WC+SOC gives NaIrTe$_2$ in No. 164 a calculated E$_{gap}$ of 0.4 eV.
r2SCAN+rVV10 predicts that NbMoSeTe$_3$ in No. 156 ((0001)-plane biaxial strain: +3%, cell clamped out of plane) (remark: doubtful: two programs disagree under rVV10) has an average DOS within approximately ±0.2 eV of the Fermi level of 0.274 states/eV per atom.
LAK gives Be$_2$HF$_3$ in No. 5 an electron effective mass of 2.62 mₑ.
r2SCAN meta-GGA predicts that CrB-type NbB in Cmcm (+1.6% biaxial strain in the (001) plane) has a volume per atom of 12 Å³ per atom. In the lab, unstrained NbB (Cmcm) shows a volume of 11.39 Å³/atom (diffraction).